DFT results

## GeICl$_3$ (space group P2$_1$/m, No. 11)
r2SCAN+rVV10 results
density: 3.01 g/cm3
energy above the convex hull of competing phases: 14 meV per atom
cohesive energy: 2.82 eV atom⁻¹

## germanium monoxide (GeO) (space group P2$_1$2$_1$2$_1$, No. 19), Al interstitial defect
the study of a defect (r2SCAN, against HSE06's band edges) results
defect formation energy for a midgap Fermi level, minimized over the allowed atomic chemical potentials: 4.62 eV
interstitial E$_f$ at E$_F$ = E$_g$/2 (elemental chemical potential): 0.39 eV

## Ir$_2$PbSn$_2$ (space group P6$_3$/mmc, No. 194), (0001) facet
r²SCAN results
E$_{vac}$ − E$_F$: 4.3 eV

## titanium pyroarsenate (TiAs$_2$O$_7$) (space group C2/c, No. 15)
DD-r2SCANH with spin-orbit coupling results
calculated band gap E$_g$: 5.7 eV

## CdZn$_2$Te$_3$ (space group Cc, No. 9)
r²SCAN results
density: 5.66 g/cm3
energy above the convex hull of competing phases: 6 meV per atom
cohesive energy: 2.37 eV atom⁻¹

## KLaTiO4 (space group P4/nmm)
HSE results
calculated band gap E$_g$: 4.1 eV
observed: band gap = 4.09 eV (powder)

## Ag$_2$MgGeTe$_4$ (space group I$\bar{4}$2m, No. 121)
r²SCAN results
r2SCAN-calculated ε$_{inf}$: 9.89

## Mg$_4$TiN$_4$ (space group P$\bar{1}$, No. 2)
DD-r2SCANH results
E$_g$^dir − E$_g$ (DD-r2SCANH): 0.13 eV

## CaZn3Ga (space group I4mm), (110) surface
r²SCAN results
E$_{vac}$ − E$_F$: 3.9 eV

## glaserite-type Rb$_3$NaRu$_2$O$_8$
r²SCAN results
volume per atom: 18 Å³/atom

## Y$_3$Ni (space group Pnma, No. 62)
r²SCAN results
magnetic moment: 0.2 Bohr magnetons per atom

## BaSn$_2$Cl$_6$ (space group C2/m, No. 12)
HSE06+D3 results
calculated smallest valence-to-conduction band separation at the same k-point: 3.93 eV
calculated band gap with SOC: 3.86 eV
density: 3.65 g/cm3
energy above the convex hull of competing phases: 55 meV per atom

## BaAuSn$_3$ (space group I4mm, No. 107), (1 1 0) facet
DFT-LDA results
E$_{vac}$ − E$_F$: 3.8 eV

## Sc$_2$Rh$_3$Au$_3$ (space group Pmmm, No. 47)
r²SCAN results
volume per atom: 16 Å³/atom

## MgBeSn$_2$P$_4$ (space group I$\bar{4}$, No. 82), (2 1 3) facet
r²SCAN results
remark: may be polar
surface energy: 0.9 J m⁻²

## ScTa$_5$C$_5$ (space group C2/m, No. 12)
r²SCAN results
density: 12.64 g/cm3
energy above the convex hull of competing phases: 28 meV per atom
cohesive energy: 8.19 eV atom⁻¹
density of states at the Fermi level: 0.27 per eV per atom

## Co$_3$Sn$_2$S$_2$ (space group R$\bar{3}$m, No. 166)
r²SCAN results
enthalpy of formation: -0.3 eV atom⁻¹

## Fe$_2$VSe$_3$ (space group P2$_1$/c, No. 14)
HSE results
calculated smallest valence-to-conduction band separation at the same k-point: 1.21 eV
density: 4.62 g/cm3
energy above the convex hull of competing phases: 92 meV per atom

## GeSi2O6 (space group C2/c)
the study of doping limits (r2SCAN, against HSE06's band edges) results
p-type Fermi level limit above E$_v$: 1.08 eV

## LaEu$_4$O$_5$ (space group I4/mmm, No. 139)
r²SCAN results
bulk modulus B: 112 GPa

## Hf$_2$ZrN$_2$ (space group R$\bar{3}$m, No. 166)
r²SCAN results
volume per atom: 14 Å³/atom

## Sr$_4$Cr$_3$O$_9$ (space group P3, No. 143)
r²SCAN results
bulk modulus B: 119 GPa

## TbZn$_2$Ga$_2$ (space group I4/mmm, No. 139), (1 1 0) facet
r²SCAN results
surface energy: 1.4 J m⁻²

## Lu$_2$Ir$_3$Si (space group R$\bar{3}$m, No. 166)
r²SCAN results
shear modulus of elasticity: 88 GPa
Young's modulus: 229 GPa